Sc2N [I41/amd]; r²SCAN; local magnetic moment on Sc: 0.15 μB
W-Ni compound WNi2 [#71]; r²SCAN; elastic modulus c44: 176 GPa; elastic modulus c55: 61.7 GPa; elastic modulus c66: 159 GPa
Ag3NbCl8 (silver niobium chloride) [#21]; r2SCAN+rVV10; valence-band separation E_v1 − E_v2: 0.18 eV
Sr3Pt2Sb4 (strontium platinum antimonide) [#12]; r2SCAN+rVV10; density of states at the Fermi energy including spin-orbit interaction: 0.37 per eV per atom
GdScGe (gadolinium scandium germanide) [#139]; r²SCAN; J_s: 1.33 T; spin polarization at E_F: 62 % [observed: net moment = 2.37 μB/atom (from the magnetisation at 70 kOe)]
Sc2O2Se [Fddd]; r2SCAN shifted to the HSE06 gap; index of refraction for a-polarized light (589 nm): 2.52; n (E ∥ b, λ = 589 nm): 2.64; c-axis refractive index at 589 nm: 2.75
Ba2Sr5Bi3O2 (barium strontium bismuth oxide) [#139]; r2SCAN+rVV10; E_form: -1.8 eV per atom
Rb2CuV2O4(PO4)2 [P21/c]; r²SCAN; electron DOS effective mass: 11 m_0; effective DOS N_c (T = 300 K): 8.8e+20 cm^-3; spacing of the two lowest conduction bands in the spin channel of the CBM: 0.00 eV; E_CBM(opposite spin) − E_CBM: 1.04 eV; effective mass of a hole (m*_h): 13 m_0; valence band DOS mass: 6.7 m_0
Mg-Ir-Pd compound Mg6IrPd5 [#65]; r²SCAN; average Bader volume per Mg atom: 5.3 Å^3; average Bader volume per Ir atom: 29.1 Å^3; average Bader volume per Pd atom: 24.8 Å^3
BaAu2GaGe (barium gold gallium germanide) [#129]; r²SCAN; real part of the dielectric constant at a wavelength of 633 nm: -7.0; imaginary permittivity ε″ at 633 nm: 17
Pm(SeO3)F [#11]; r2SCAN shifted to the HSE06 gap; refractive index in the long-wavelength limit: 1.69; high-frequency relative permittivity: 2.85; 589 nm refractive index: 1.71; static electronic birefringence: 0.173; birefringence at a wavelength of 589 nm: 0.186; Abbe number: 43
K2PaNpN4 (potassium protactinium neptunium nitride) [#10]; HSE; calculated min. direct gap: 2.47 eV